DFT results

Q: What does hybrid DFT (HSE06) give for K$_3$Mg$_4$Ga$_4$(NO)F$_{24}$·H$_2$O (P1)?
A: The computed band-gap energy is 3.29 eV.

Task: estimate the G0W0 with spin-orbit coupling result for SbCl$_4$F (I4/m).
Answer: computed band-gap energy 4.01 eV

Q: What does DFT (r2SCAN) give for Lu2ZrO5 (P-1)?
A: The computed band-gap energy is 3.94 eV.

Q: What does DFT (r2SCAN) give for manganese germanium nitride (MnGeN$_2$) (Pmc2$_1$)?
A: The computed band-gap energy is 1.42 eV.
Experiment gives MnGeN2 (Pna21) a band gap of 2.5 eV (powder, diffuse reflectance).